formula; symmetry; case; experimental value; theory; remark; result
VRu3; Pm-3m; -; -; TM; -; atomic volume 13.5 Å^3/atom
15R-SiC; R3m; +1.6% uniaxial strain along [11-20]; -; Tersoff (force field); -; "strain energy per atom 3.669 meV per atom; uniaxial stress (tension positive) 7.093 GPa"
TaRh; P4/mmm; on the lattice of VRh; -; DFT (PBEsol); -; lowest zone-center optical phonon frequency (negative if imaginary) 198.2 cm⁻¹
Ga4P2AsSb; Pmm2; -; -; DFT-LDA; -; atomic volume 22.2 Å^3/atom
MnCo2Sn; Fm-3m; -; volume 13.57 Å³/atom (diffraction); HSE06 hybrid DFT; doubtful; atomic volume 15.0 Å^3/atom
SrTeF6; Fm-3m; -; -; DFT (PBEsol); -; "elastic stiffness constant C44 4.97 GPa; ν_VRH 0.341"
Rb2PdSeS; C2/m; -; -; r2SCAN meta-GGA; doubtful; conduction-band effective mass 0.73 m_e
TiCu2Pd; P4/mmm; -; -; PET-OMat-S (machine-learned potential); -; largest normal-mode wavenumber at the simulation cell's Brillouin-zone center 222.4 cm⁻¹
Ga2C; P6_3/mmc; at the lattice parameters of Al2C; -; optB88-vdW; -; D(E) averaged from about 0.2 eV below to about 0.2 eV above EF 0.113 states/eV per atom
GaO; Imm2; -; -; r2SCAN meta-GGA; -; "lowest zone-center optical phonon frequency (negative if imaginary) 142.6 cm⁻¹; one-third of the trace of the high-frequency dielectric tensor 4.104; zero-frequency electronic refractive index (directional average) 2.026"
RbB3S5; P1; -; -; MACE-MPA-0 (machine-learned potential); -; "G_VRH 10.96 GPa; Young's modulus E in the Hill approximation 28.36 GPa; ν_VRH 0.294; longitudinal wave velocity of the polycrystalline aggregate 4.064 km s⁻¹; vt (polycrystal) 2.196 km s⁻¹; Debye temperature from elastic constants 258.2 K"
BaCa3O4; Cmmm; -; -; r²SCAN+rVV10; -; calculated smallest direct gap 3.260 eV
AgSn2Bi3; Cc; -; -; PET-OMat-S (machine-learned potential); without LO-TO splitting; ω_max(Γ) 143 cm⁻¹
SiGe; I2_12_12_1; -; -; HSE12; -; calculated smallest direct gap 1.429 eV
silicon disulfide; P6_322; -; -; rev-vdW-DF2; -; calculated VBM–CBM gap 1.26 eV
CsAgTe; P6_3/mmc; -; -; DFT (PBEsol); without LO-TO splitting; ω_max(Γ) 143 cm⁻¹